## RbLi2BN2 (space group I4/mmm)
DFT (r2SCAN) results
volume: 12.4 Å³ per atom

## Hg3Zn3Se2S2Te2 (space group Cm, no. 8)
DFT-PBEsol results
volume: 26.1 Å³ per atom

## In3Ir2Ag (space group P4/mmm, no. 123)
DFT-PBEsol results
volume: 17.5 Å³ per atom

## BN (space group P-6m2, no. 187), +1% uniaxial strain along [0001]
DFT (LDA) results
volume: 8.7 Å³ per atom
expt.: unstrained BN (F-43m): volume 5.91 Å³/atom (diffraction)

## HfIrCu2 (space group P4/mmm, no. 123)
DFT-PBEsol results
volume: 14.3 Å³ per atom

## Li2ZnIn2Se4S (space group Cm, no. 8)
HSE12s+SOC results
volume: 24.8 Å³ per atom

## ZrV5Au2 (space group P-4m2, no. 115)
r2SCAN+D3(BJ) results
volume: 15.1 Å³ per atom

## Al2GeO5 (space group Cmcm, no. 63)
MACE-MPA-0 (machine-learned potential) results
volume: 10.2 Å³ per atom

## AgCuIn2Te4 (space group I-42m), +1% biaxial strain in the (001) plane
N12 results
volume: 31.9 Å³ per atom

## ordered Hf0.2Zr0.8 (space group Immm, no. 71), +1% biaxial strain in the (010) plane
r2SCAN+SOC results
volume: 23.2 Å³ per atom

## BaLuO6Br (space group P312), at 6 GPa
DFT (r2SCAN) results
volume: 14.7 Å³ per atom

## SrCoZn6 (space group P4/mmm)
r2SCAN+rVV10 results
volume: 17.8 Å³ per atom

## LiScNiGe (space group F-43m, no. 216)
WC results
volume: 13.5 Å³ per atom

## ordered Ga0.5Al0.5N (space group P4/mmm, no. 123)
DFT-PBEsol results
volume: 8.9 Å³ per atom

## La3In2 (space group I4/mmm, no. 139)
DFT-PBEsol results
volume: 29.7 Å³ per atom

## Pb6SSeTe4 (space group P3m1, no. 156)
r2SCAN+rVV10 results
volume: 31.8 Å³ per atom

## K2NaAuF6 (space group Fm-3m)
MS1 results
volume: 16.1 Å³ per atom

## TiO2 (space group C2/m, no. 12)
hybrid DFT (HSE06) results
volume: 11.6 Å³ per atom
expt.: TiO2 (P42/mnm): volume 10.41 Å³/atom (diffraction)

## Sr4PbS5 (space group I4/mmm, no. 139)
PET-MAD-S 1.6 (machine-learned potential) results
volume: 27.5 Å³ per atom

## orthorhombic SrCuO2
PET-MAD-S 1.6 (machine-learned potential) results
volume: 14.3 Å³ per atom

## CdIr2Sn2 (space group P-3m1), +1% biaxial strain in the (0001) plane
OFR2 results
volume: 19.4 Å³ per atom

## Hf4Cr (space group I4/m, no. 87)
hybrid DFT (HSE06) results
volume: 20.6 Å³ per atom

## SrN6 (space group Fddd, no. 70), at 2.5 GPa
hybrid DFT (HSE06) results
volume: 14.3 Å³ per atom

## ZrRh2Pd (space group P4/mmm, no. 123)
LAK results
volume: 16.3 Å³ per atom

## Li2H6PtO6 (space group P-3, no. 147)
HSE06+D3 results
volume: 7.3 Å³ per atom

## inverse Heusler Fe2CoSi, +1.5% biaxial strain in the (001) plane
DFT-PBEsol results
volume: 10.7 Å³ per atom

## CsKNa2Te2 (space group P-3m1)
r2SCAN-L results
volume: 36.7 Å³ per atom

## HfSnO4 (space group Cmmm)
MACE-MPA-0 (machine-learned potential) results
volume: 12.7 Å³ per atom

## Cd6S5Te (space group Cm, no. 8)
DFT (r2SCAN) results
volume: 26.9 Å³ per atom

## YCu2Al3 (space group P6/mmm, no. 191)
DFT (LDA) results
volume: 15.8 Å³ per atom

## AgZn5 (space group P-62m, no. 189)
DFT-PBEsol results
volume: 14.3 Å³ per atom

## TaCrC (space group P3m1)
PET-OMat-S (machine-learned potential) results
volume: 11.9 Å³ per atom